When CaC2-type YC2 is calculated with r2SCAN, the zero point swelling is 0.73 % of volume, the volume at 300 K is 14.11 Å³/atom, the density at 300 K is 4.43 g/cm³, the static bulk modulus is 114 GPa, the bulk modulus at 0 K is 110 GPa and the bulk modulus at 300 K is 108 GPa. Experiment gives it a volume of 13.95 Å³/atom (diffraction) and a density of 4.53 g/cm³ (tetragonal).
We ran r2SCAN+U on Y2FeO5 (Pnma) and found that its rms displacement at 298 K (Y, a) is 0.071 Å, its rms displacement at 298 K (Y, b) is 0.063 Å, its rms displacement at 298 K (Y, c) is 0.071 Å, its rms displacement at 298 K (Fe, a) is 0.066 Å, its rms displacement at 298 K (Fe, b) is 0.065 Å and its rms displacement at 298 K (Fe, c) is 0.059 Å.
We ran r2SCAN on BaGaAsO (P63mc) (at 300 K) and found that its median speed (heat carriers along the worst direction) is 1.9 km/s and its median lifetime (heat carriers along the worst direction) is 23 ps.
We ran r2SCAN+SOC on CB electrons in ZnH2C4O4 (C2/c) and found that its Seebeck coefficient at 900 K (doping 1e+18 per cm³) is -798 μV/K, its Seebeck coefficient at 900 K (doping 1e+19 per cm³) is -600 μV/K, its Seebeck coefficient at 900 K (doping 1e+20 per cm³) is -401 μV/K and its Seebeck coefficient at 900 K (doping 1e+21 per cm³) is -202 μV/K.
We ran r2SCAN on the lanthanum beryllium aluminum sulfide La3BeAlS7 (P63) and found that its rms displacement along one axis at 0 K (La) is 0.038 Å, its rms displacement along one axis at 0 K (Be) is 0.070 Å, its rms displacement along one axis at 0 K (Al) is 0.053 Å and its rms displacement along one axis at 0 K (S) is 0.052 Å.
When AgVP2O7 (P21/c) is calculated with r2SCAN+U and HSE06, the strongest infrared line is 1062 cm-1, the strongest infrared line's intensity is 2175 km/mol, the total infrared intensity is 9781 km/mol and the highest polar longitudinal frequency is 1253 cm-1.
When grossite (CaAl4O7) (T/K = 600) is calculated with r2SCAN, the lattice thermal conductivity within one 100 nm grain (a) is 2.9 W/(m K), the lattice thermal conductivity within one 100 nm grain (b) is 2.8 W/(m K) and the lattice thermal conductivity within one 100 nm grain (c) is 3.8 W/(m K).
When Cu2V2O7 (Fdd2) is calculated with r2SCAN, the highest phonon frequency is 992 cm-1, the highest longitudinal phonon frequency at gamma is 992 cm-1, the mean phonon frequency is 382 cm-1, the Debye temperature of the mean phonon frequency is 733 K, the widest phonon gap is 127 cm-1 and the zero point energy is 71.1 meV/atom.
When the thallium silver vanadium oxide TlAgV2O6 (C2/c) is calculated with r2SCAN, the highest polar longitudinal frequency is 961 cm-1.
When CrSiAsO (Pmc21) (T/K = 300) is calculated with r2SCAN, the lattice thermal conductivity is 2.4 W/(m K), the isotopically pure lattice thermal conductivity is 2.4 W/(m K), the lattice thermal conductivity in 100 nm grains is 1.8 W/(m K), the lattice thermal diffusivity is 1.1 mm²/s, the isochoric heat capacity is 2.14 MJ/(m³ K) and the heat capacity weighted anharmonic linewidth percent of frequency is 2.4.
We ran r2SCAN on GdCuOSe (P4/nmm) and found that its highest phonon frequency is 578 cm-1, its highest longitudinal phonon frequency at gamma is 550 cm-1, its mean phonon frequency is 195 cm-1, its Debye temperature of the mean phonon frequency is 374 K, its widest phonon gap is 119 cm-1 and its zero point energy is 36.3 meV/atom.
We ran r2SCAN on ZnGaPS (R3m) (T/K = 300) and found that its lattice thermal conductivity is 31 W/(m K), its isotopically pure lattice thermal conductivity is 33 W/(m K), its lattice thermal conductivity in 100 nm grains is 9.5 W/(m K), its lattice thermal diffusivity is 17 mm²/s, its isochoric heat capacity is 1.84 MJ/(m³ K) and its heat capacity weighted anharmonic linewidth percent of frequency is 1.2.
We ran r2SCAN+SOC on CB electrons in strontium zirconium fluoride SrZrF6 (Cmme) (remark: The electrons are so heavy that they may hop rather than move in bands, which the calculation assumes) and found that its Seebeck coefficient at 600 K (doping 1e+18 per cm³) is -812 μV/K, its Seebeck coefficient at 600 K (doping 1e+19 per cm³) is -614 μV/K, its Seebeck coefficient at 600 K (doping 1e+20 per cm³) is -415 μV/K and its Seebeck coefficient at 600 K (doping 1e+21 per cm³) is -215 μV/K.
We ran r2SCAN+rVV10 on the hafnium sulfide HfS2 (R-3m) and found that its rms displacement at 298 K (Hf, c) is 0.126 Å, its rms displacement at 298 K (Hf, perpendicular to c) is 0.077 Å, its rms displacement at 298 K (S, c) is 0.102 Å and its rms displacement at 298 K (S, perpendicular to c) is 0.087 Å.
When the tin telluride Sn2Te5 (C2/m) is calculated with HSE06+SOC, the undoped Seebeck coefficient (300 K) is 136 μV/K, the undoped Seebeck coefficient (600 K) is 95 μV/K and the undoped Seebeck coefficient (900 K) is 82 μV/K.
When electrons in ScTaIr2Sb2 (Pmn21) is calculated with HSE06+SOC, the Seebeck coefficient at 300 K (doping 1e+18 per cm³) is -430 μV/K, the Seebeck coefficient at 300 K (doping 1e+19 per cm³) is -238 μV/K, the Seebeck coefficient at 300 K (doping 1e+20 per cm³) is -89 μV/K and the Seebeck coefficient at 300 K (doping 1e+21 per cm³) is -29 μV/K.